At the r2SCAN meta-GGA level, BaLaMnO4 (I4mm) shows a net magnetization of 0.57 μB per atom.
At the MACE-MPA-0 (machine-learned potential) level, Br2CoCuI2 (P1, no. 1) shows a shear modulus (VRH average) of 4.06 GPa, a Young's modulus (Voigt–Reuss–Hill average) of 9.95 GPa, an ω_max(Γ) of the simulation cell of 223.2 cm-1, a Poisson's ratio (Voigt–Reuss–Hill average) of 0.224, a vL (polycrystal) of 1.658 km s⁻¹ and a vt (polycrystal) of 0.989 km s⁻¹.
According to r²SCAN+D3(BJ), C5H13Cl3N2Cd (P21) (on the lattice of C5H13Cl3N2Zn) has an orientationally averaged effective hole mass (harmonic average) of 2.824 m_e.
According to CHGNet 0.3.0+D3(BJ) (machine-learned potential), CaH2 (calcium dihydride) (P4/nmm, no. 129) has an average volume per atom of 11.6 Å3/atom. In the lab, CaH2 (Pnma) shows a volume of 12.23 Å³/atom (293 K, diffraction).